Simulation summary

crystal	space group	system	method	remark	result	measured
Zn4AuPt3	P4/mmm	Fe dopant on a Pt site (site 2 of 2), substituted fraction x = 1/12	SevenNet-0 (machine-learned potential)	-	substitution energy 1.3 eV	-
CrCuBaTe3 (010)	P2_1/m	4.2 Å slab	PBEsol+DMFT	-	computed band gap Eg 0.0 eV	-
Bi3Te2S	P-3m1	Ni dopant on a Bi site (next to 3 S), substituted fraction x = 1/18	rVV10	doubtful: the moment doesn't fit the electron count, so bands are partly filled on this k-mesh	total magnetic moment per cell 1.649 μB; max. atomic spin moment ms 1.121 μB	-
AgAuPdY (100)	I-4m2	4.2 Å slab	r2SCAN+SOC	doubtful: it includes the strain energy of another functional's geometry	surface energy γ 1.2 J/m^2	-
PtZr2Si2	Immm	-	PET-MAD-S 1.6 (machine-learned potential)	-	volume per atom 17 Å3/atom	-
Pd2Ge3	Pnma	-	PET-OMAD-S (machine-learned potential)	-	formation energy -0.4 eV per atom	-
Sn5S8Se2	P-3m1	As dopant on a S site (site 3 of 4), substituted fraction x = 1/24	r2SCAN+rVV10	-	substitution energy 2.2 eV	-
rhombohedral V2O3 (10-11)	-	7.9 Å slab	HSE06 hybrid DFT	doubtful	computed band gap Eg 0.5 eV	bulk V2O3 (monoclinic, antiferromagnetic insulator, C2/c): band gap 0.75 eV (single crystal, optical conductivity)
Sc2CsF7	Cmmm	neutral F monovacancy (site 2 of 3), 30-atom host supercell	r2SCAN+D3(BJ)	-	total magnetic moment per cell 1 μB; max. atomic spin moment ms 0.133 μB	-
Cu2Au13	P-1	-	r2SCAN meta-GGA	-	length of lattice vector a 4.983 angstrom; cell parameter along the b axis 7.072 angstrom; lattice constant c 7.563 angstrom	-
AuRh4La2As3	P-4m2	neutral interstitial Rh, 30-atom cell, μi = μi(pure element)	WC	doubtful: it includes the strain energy of another functional's geometry	ΔEf 2.0 eV	-
Cu2Ba3Si4 (001)	C2/m	8.7 Å slab	r2SCAN meta-GGA	-	work function 3.0 eV	-
TiNb2Ru3	P4/mmm	Ta substituting for Ti, 1 in 4	r2SCAN+rVV10	-	density of states within about 0.4 eV of the Fermi energy 0.869 states/eV per atom	-
Al2AuZr	Cmcm	-	HSE06 hybrid DFT	-	density of states within about 0.2 eV of the Fermi energy 0.475 states/eV per atom	-
La12In3Al	P4/mmm	Y substituting for La (site 3 of 5), 1 in 24	r2SCAN meta-GGA	-	density of states within about 0.4 eV of the Fermi energy 1.164 states/eV per atom	-
Zn4Cu4Hf	I4/mmm	Ga dopant on a Zn site, substituted fraction x = 1/12	r2SCAN+SOC	doubtful: it includes the strain energy of another functional's geometry	substitution energy -0.1 eV	-
GeS	P3m1	-	rev-vdW-DF2	-	volume per atom 23 Å3/atom	GeS (Pnma): volume 20.54 Å³/atom (diffraction)
KNaTl2O2	Cm	(010) surface, 5.3 Å film	WC	doubtful: it includes the strain energy of another functional's geometry	surface energy γ 0.4 J/m^2	-
Cu4MnSc5	P4/mmm	-	r2SCAN+rVV10	-	computed band gap Eg 0.0 eV	-
Pt3Te8 (0001)	R-3	3.6 Å slab	r2SCAN meta-GGA	-	surface energy γ 0.3 J/m^2	-
Ni5Mg	Cmmm	-	HSE06 hybrid DFT	doubtful: it includes the strain energy of another functional's geometry	formation energy -0.1 eV per atom	-
PtNbGe (001)	Pnma	7.5 Å slab	optB88-vdW	-	work function 4.6 eV	-
Mo11W	Immm	neutral Mo monovacancy (site 2 of 5), supercell size: 24 atoms, chemical potential limit: W-rich	HSE06 hybrid DFT	doubtful: it includes the strain energy of another functional's geometry	ΔEf 4.0 eV	-
orthorhombic AgCNS	Pnnm	Te substituting for Ag, 1 in 8	HSE06 hybrid DFT	doubtful: it includes the strain energy of another functional's geometry	substitution energy 1.9 eV	-